CePdAl (P-62m): calculated and measured properties

Band gap: calculated: DFT-r2SCAN 0.00 eV | lab: 0 eV (a metal, no gap)